When ZrSi5N8 (space group I-4) is calculated with GFN1-xTB (tight binding), the Hill-averaged shear modulus GH is 59.32 GPa, the Young's modulus E in the Hill approximation is 161.5 GPa, the C11 is 249.4 GPa, the C12 is 183.9 GPa and the C13 is 160.9 GPa.

When Cu5 In3 O4 (space group Cm) (under 4.5 GPa) is calculated with DFT (r2SCAN), the lattice parameter along the a axis is 5.812 Å, the unit-cell parameter b is 6.053 Å, the unit cell dimension c is 10.23 Å, the crystal density is 6.703 g cm⁻³, the mean nearest-neighbor separation is 1.905 Å and the minimum distance from Cu to its nearest neighbors is 1.781 Å.

We ran rSCAN on diamond cubic elemental tin and found that its mean density of states in a window of roughly ±0.2 eV centred on EF is 0.033 states/eV per atom, its Hill-averaged shear modulus GH is 24.94 GPa, its Young's modulus E in the Hill approximation is 62.57 GPa, its C11 is 66.24 GPa, its C12 is 30.64 GPa and its C44 is 31.26 GPa. As measured, it has a C11 of 69 GPa (cubic, single crystal), a C12 of 29 GPa (diamond) and a C44 of 36.2 GPa (inelastic neutron scattering). As measured, Sn (I41/amd) has a shear modulus of 19 GPa (single crystal). As measured, Sn (β (tetragonal), I41/amd) has a Young's modulus of 44 GPa.

When Hg1 Te2 Zn1 (space group R3m) is calculated with DFT-PBE, the wavenumber of the lowest-lying optical phonon at the Brillouin zone centre (negative if imaginary) is 27.96 cm⁻¹.

When Ti2MoPt (space group Fm-3m) is calculated with DFT-PBEsol, the wavenumber of the lowest-lying optical phonon at the Brillouin zone centre (negative if imaginary) is 185.8 cm⁻¹.

When orthorhombic perovskite strontium zirconium trioxide (space group Pnma) is calculated with rigid-ion Morse (force field), the Hill-averaged shear modulus GH is 88.66 GPa, the Young's modulus E in the Hill approximation is 223.9 GPa, the Poisson's ratio from the Hill-averaged bulk and shear moduli is 0.263, the vL (polycrystal) is 7.161 km s⁻¹, the polycrystalline transverse sound velocity is 4.063 km s⁻¹ and the Debye characteristic temperature from elastic data is 557.7 K. Measurements on it find a Young's modulus of 169.5 GPa (perovskite, ceramic, pressureless sintered, nanoindentation) and a Poisson's ratio of 0.25.

When Hf3N4 (space group Fd-3m) is calculated with MS2, the volume per atom is 13.1 Å³ per atom. As measured, Hf3N4 (I-43d) has a volume of 10.75 Å³/atom (diffraction).

We ran MACE-MPA-0 (machine-learned potential) on ZrSiO4 (space group P321) and found that its volume per atom is 20.8 Å³ per atom. In the lab, ZrSiO4 (I41/amd) shows a volume of 10.91 Å³/atom (diffraction).

We ran DFT (r2SCAN) on Ge1 O4 Te1 (space group Cmmm) and found that its theoretical band gap is 0.74 eV.

When Al1 As1 In2 Sb2 (space group P3m1) is calculated with DFT-PBEsol (remark: without LO-TO splitting), the maximum zone-center phonon frequency (no LO-TO splitting) is 342 cm⁻¹.

When Ca1 O2 Sr1 (space group R3̄m) is calculated with DFT-PBE (remark: without LO-TO splitting), the maximum zone-center phonon frequency (no LO-TO splitting) is 438 cm⁻¹.

When AlB2-type yttrium diboride ((0001) in-plane biaxial strain of -1%) is calculated with DFT-PBE (remark: without LO-TO splitting), the maximum zone-center phonon frequency (no LO-TO splitting) is 630 cm⁻¹.

When Fe5 Ni1 O8 (space group R3̄m) is calculated with DFT-PBE (remark: not the ground state; doubtful), the volume per atom is 9.9 Å³ per atom.

When Ge2 Hf1 O8 Zr1 (space group I4̄) (ε_[110] = -0.5%, uniaxial) is calculated with DFT-PBE, the volume per atom is 10.6 Å³ per atom.

We ran DFT (LDA) on Ba2Hf7Se16 (space group R-3) (remark: doubtful: it includes the strain energy of another functional's geometry) and found that its formation energy is -1.37 eV atom⁻¹.

When Nb1 O4 V1 (space group I4̄m2) is calculated with DFT-PBEsol, the lattice parameter along the a axis is 3.858 Å, the unit cell dimension c is 9.635 Å, the crystal density is 4.813 g cm⁻³, the mean nearest-neighbor separation is 1.969 Å, the minimum distance from O to its nearest neighbors is 1.967 Å and the longest O bond length in the first coordination shell is 2.022 Å.